DFT results

2H-LiTaS2
functional: r²SCANh
computed minimum direct energy gap: 2.21 eV
computed band gap in the presence of spin-orbit coupling: 1.23 eV
crystallographic density D_x: 6.72 g/cm^3
energy above the convex hull of competing phases: -57 meV per atom

orthorhombic CaAl2Se2S2 in No. 66
functional: DFT-HSE06
computed minimum direct energy gap: 4.44 eV

monoclinic Cu2HgGeTe2Se2 in No. 5
functional: HSE06+D3
computed minimum direct energy gap: 0.58 eV
computed band gap in the presence of spin-orbit coupling: 0.45 eV
crystallographic density D_x: 6.82 g/cm^3
energy above the convex hull of competing phases: 9 meV per atom

ZrSn(BO3)2 in R-3
functional: DFT-HSE06
computed minimum direct energy gap: 4.65 eV

monoclinic CsUO3F in No. 11
functional: DFT-HSE06
computed minimum direct energy gap: 4.07 eV

LiAl3As2Te2 in P-4m2
functional: DFT-HSE06
computed minimum direct energy gap: 2.13 eV
computed band gap in the presence of spin-orbit coupling: 1.96 eV

orthorhombic Lu2Cu2O5 in No. 33
functional: DFT-HSE06
computed minimum direct energy gap: 3.65 eV
crystallographic density D_x: 8.16 g/cm^3
energy above the convex hull of competing phases: 5 meV per atom

tetragonal Al2GeTe in No. 122
functional: DFT-HSE06
computed minimum direct energy gap: 1.63 eV
computed band gap in the presence of spin-orbit coupling: 1.47 eV

SrMg2N2 in P-3m1
functional: DFT-HSE06
computed minimum direct energy gap: 2.95 eV
computed band gap in the presence of spin-orbit coupling: 2.94 eV
crystallographic density D_x: 3.83 g/cm^3
energy above the convex hull of competing phases: -22 meV per atom

orthorhombic SiSe in No. 62
functional: r²SCAN+rVV10
computed minimum direct energy gap: 0.43 eV

orthorhombic RbBaPS4 in No. 62
functional: DFT-HSE06
computed minimum direct energy gap: 3.40 eV
computed band gap in the presence of spin-orbit coupling: 3.38 eV

tetragonal Ag2BeSiTe4 in No. 82
functional: DFT-HSE06
computed minimum direct energy gap: 1.86 eV

triclinic FeSi4P4 in No. 1
functional: DFT-r2SCAN
computed minimum direct energy gap: 1.51 eV
lab value: smallest direct gap 1.29 eV (powder, diffuse reflectance)

hexagonal CsDyS2 in No. 194
functional: DFT-HSE06
remark: 4f levels left out
computed minimum direct energy gap: 3.74 eV

skippenite (Bi2TeSe2) in No. 166
functional: DFT-HSE06
computed minimum direct energy gap: 1.01 eV
computed band gap in the presence of spin-orbit coupling: 0.12 eV
lab value: Bi2TeSe2 (alloy, R-3m): band gap 0.25 eV (ARPES at 10-80 K)

Ba2SrWO6 in C2/m
functional: DFT-HSE06
computed minimum direct energy gap: 4.45 eV

triclinic NdY3Mo8O30 in No. 1
functional: DFT-HSE06
remark: 4f levels left out
computed minimum direct energy gap: 5.03 eV

monoclinic CaAgO2 in No. 12
functional: DFT-HSE06
computed minimum direct energy gap: 0.84 eV
computed band gap in the presence of spin-orbit coupling: 0.56 eV

tetragonal Rb2TeCl4 in No. 139
functional: DFT-HSE06
computed minimum direct energy gap: 3.18 eV
computed band gap in the presence of spin-orbit coupling: 3.09 eV

tetragonal Rb2SnTe5 in No. 140
functional: DFT-HSE06
computed minimum direct energy gap: 1.09 eV
computed band gap in the presence of spin-orbit coupling: 1.03 eV

trigonal ordered Ge0.75Si0.25O2 in No. 154
functional: DFT-HSE06
computed minimum direct energy gap: 5.88 eV
computed band gap in the presence of spin-orbit coupling: 5.85 eV

tetragonal HgInAlTe4 in No. 82
functional: DFT-HSE06
computed minimum direct energy gap: 1.78 eV
computed band gap in the presence of spin-orbit coupling: 1.48 eV

rocksalt MgS in No. 225
functional: DFT-HSE06
computed minimum direct energy gap: 4.93 eV

BaPd2S4 in P21/m
functional: DFT-HSE06
computed minimum direct energy gap: 1.99 eV
computed band gap in the presence of spin-orbit coupling: 1.79 eV